[r²SCAN] Nb5Ir (Cmmm), pressure: 8 GPa: volume = 16.6 A^3/atom
[GGA-PBEsol] Ga4NP2As (P3m1), P3m1 chemical order, 10% hetero-pairs: volume = 18.4 A^3/atom
[r²SCAN] Ba5Cd (C2/m): density = 3.943 g/cm3, nearest-neighbor distance averaged over all atoms = 3.750 Å, a-axis lattice constant = 15.34 Å, lattice constant b = 4.381 Å, c-axis lattice parameter = 10.97 Å, lattice parameter β (conventional cell) = 114.1 °
[BEEF-vdW] CaZrN2 (R-3m), cell parameters taken from SrZrN2 (remark: without LO-TO splitting): ω_max(Γ) = 533 1/cm
[rev-vdW-DF2] Mo3VS8 (P-6m2), at 4.5 GPa: average DOS within approximately ±0.4 eV of the Fermi level = 0.201 states/eV per atom, near-EF spin polarization = -8.06 %, largest single-site spin moment (m_max) = 0.405 Bohr magnetons
[r²SCAN0] BaFeS2O8 (P-3m1), under uniaxial strain of -1.5% in the [0001] direction: largest single-site spin moment (m_max) = 3.675 Bohr magnetons
[GGA-PBEsol] MnPtGa2 (P4/mmm) (remark: not the ground state): average DOS within approximately ±0.2 eV of the Fermi level = 0.537 states/eV per atom, mean Fermi speed = 3.798 10⁵ m/s, near-EF spin polarization = -41.13 %, G_Hill = 49.11 GPa, Young's modulus E in the Hill approximation = 133.3 GPa, elastic stiffness c11 = 271.0 GPa
[r²SCAN] Co3AlNi4 (P2/m): magnetic moment = 0.90 Bohr magnetons per atom
[MACE-MPA-0 (machine-learned potential)] InScB2N4 (P3m1): volume = 10.1 A^3/atom
[HSE06] Mg5HgSTe5 (Pmm2): theoretical minimum direct energy gap = 2.129 eV, hole conductivity effective mass (directional harmonic mean) = 0.509 m0
[PET-OMAD-S (machine-learned potential)] Hf2Nb3Te4 (Cm): volume = 22.1 A^3/atom
[LDA] LiBaAgHfS4 (P-42c): hole conductivity effective mass (directional harmonic mean) = 0.723 m0
[HSE06] MgHgZn2S4 (I-42m): theoretical E_gap = 2.69 eV
[MEAM (force field)] Fe2CoMn3 (P2/m): volume = 11.9 A^3/atom
[LDA] tetragonal TiIr: volume = 14.3 A^3/atom [measured: volume 14.74 Å³/atom (diffraction)]
[LDA] C2Sb2O6S2 (C2/c), at 6 GPa: electron effective mass m* = 0.85 m0
[rev-vdW-DF2] MnZr3O8 (R-3m): largest single-site spin moment (m_max) = 2.841 Bohr magnetons, median optical excitation energy = 5.695 eV
[r²SCAN] TaV4W5 (P4/mmm): volume = 14.9 A^3/atom
[r²SCAN] Ta3Nb4Co6 (R-3m): a-axis lattice constant = 4.955 Å, c-axis lattice parameter = 25.81 Å, density = 11.51 g/cm3, nearest-neighbor distance averaged over all atoms = 2.526 Å, shortest bond length from Co to its first coordination sphere = 2.417 Å, longest Co bond length in the first coordination shell = 3.001 Å
[rVV10] pentacene (P-1), pressure: 1 GPa (remark: doubtful: the cell isn't fully relaxed): theoretical E_gap = 0.43 eV [measured: C22H14 (P-1) at ambient pressure: optical gap 1.78 eV (10 K, reflectance and transmission)]
[r²SCAN] ordered Si1.5Ge0.5C (Cmc21), under uniaxial strain of -0.5% in the [100] direction: theoretical E_gap = 1.49 eV
[LDA] Zr2MoAg (P4/mmm): heat of formation = -0.13 eV atom⁻¹
[WC] Ti3Ru2In3 (P-62m) (remark: doubtful: it includes the strain energy of another functional's geometry): heat of formation = -0.35 eV atom⁻¹
[r²SCAN] RhAs (Pnma): a-axis lattice constant = 5.678 Å, lattice constant b = 3.614 Å, c-axis lattice parameter = 6.092 Å, density = 9.449 g/cm3, nearest-neighbor distance averaged over all atoms = 2.427 Å, shortest bond length from As to its first coordination sphere = 2.427 Å [measured: a = 5.65, b = 3.58, c = 6 Å (on the paper's own axes), density 9.72 g/cm³ (cherepanovite)]
[rVV10] C8H7ClO2Ru (P-1) (remark: doubtful): hole conductivity effective mass (directional harmonic mean) = 6.849 m0
[r²SCAN+D3(BJ)] orthorhombic silicon diselenide (remark: without LO-TO splitting): ω_max(Γ) = 508 1/cm [measured: highest zone-centre phonon 515 cm⁻¹ (bulk chain structure of edge-sharing tetrahedra, Raman)]
[LDA] RhRu7 (Fm-3m): average DOS within approximately ±0.2 eV of the Fermi level = 0.971 states/eV per atom
[GGA-PBEsol] LaErLi2Si2 (P-3m1): magnetic moment = 0.47 Bohr magnetons per atom
[r²SCAN+D3(BJ)] HfZrSe10 (Amm2): volume = 26.1 A^3/atom
[r²SCAN] LiHfNO (Pmmn): volume = 10.6 A^3/atom
[LDA] ZrSnPtTe6 (Cm) (remark: doubtful: it includes the strain energy of another functional's geometry): heat of formation = -0.36 eV atom⁻¹
[r²SCAN] InPtSi (Pnma): heat of formation = -0.33 eV atom⁻¹